Simulation summary

r2SCAN+rVV10 predicts that chalcopyrite CdGeP2 (space group I-42d) has a formation energy from the elements of -0.16 eV atom⁻¹. As measured, CdGeP2 (I-42d) has a formation enthalpy of -97.2 kJ/mol, or -0.252 eV/atom.

DFT (r2SCAN) gives scheelite-type YVO4 (space group I4_1/a) a formation energy from the elements of -3.27 eV atom⁻¹.

DFT (r2SCAN) predicts that CuGa (space group C2/m) has a formation energy from the elements of -0.12 eV atom⁻¹.

DFT (r2SCAN) gives EuSi2 (space group P6/mmm) a formation energy from the elements of -0.53 eV atom⁻¹.

DFT (r2SCAN) gives ZrPtGa (space group Pnma) a formation energy from the elements of -1.00 eV atom⁻¹.

DFT (r2SCAN) gives CaLaH5 (space group R3m) a formation energy from the elements of -0.66 eV atom⁻¹.

DFT (r2SCAN) gives YAuSi (space group P6_3/mmc) a formation energy from the elements of -0.92 eV atom⁻¹.

DFT (LDA) predicts that LaNiGe3 (space group I4mm) has a formation energy from the elements of -0.70 eV atom⁻¹.

r2SCAN+rVV10 gives MgSn2O5 (space group Cmcm) a formation energy from the elements of -2.15 eV atom⁻¹.

DFT (r2SCAN) predicts that SrTe3O8 (space group P4_2/m) has a formation energy from the elements of -1.53 eV atom⁻¹.

DFT (r2SCAN) predicts that LiTiO(PO4) (space group P2_1/c) has a formation energy from the elements of -2.82 eV atom⁻¹.

DFT (r2SCAN) gives Pt2NiAl (space group P4/mmm) a formation energy from the elements of -0.71 eV atom⁻¹.

DFT (r2SCAN) predicts that Cs2NaYCl6 (space group Fm-3m) has a formation energy from the elements of -2.47 eV atom⁻¹. Experimentally, it has a formation enthalpy of -2400 kJ/mol, or -2.5 eV/atom (ideal cryolite (elpasolite), cubic, single crystal, 298 K, solution calorimetry with thermochemical cycle).

r2SCAN+rVV10 predicts that Th2N2Te (space group P-3m1) has a formation energy from the elements of -2.03 eV atom⁻¹.

DFT (r2SCAN) predicts that BaCO3 (space group Pmmn) has a formation energy from the elements of -2.40 eV atom⁻¹. As measured, BaCO3 (witherite, Pnma) has a formation enthalpy of -1213 kJ/mol (298 K).

DFT (r2SCAN) gives Al6C3N2 (space group R-3m) a formation energy from the elements of -0.68 eV atom⁻¹.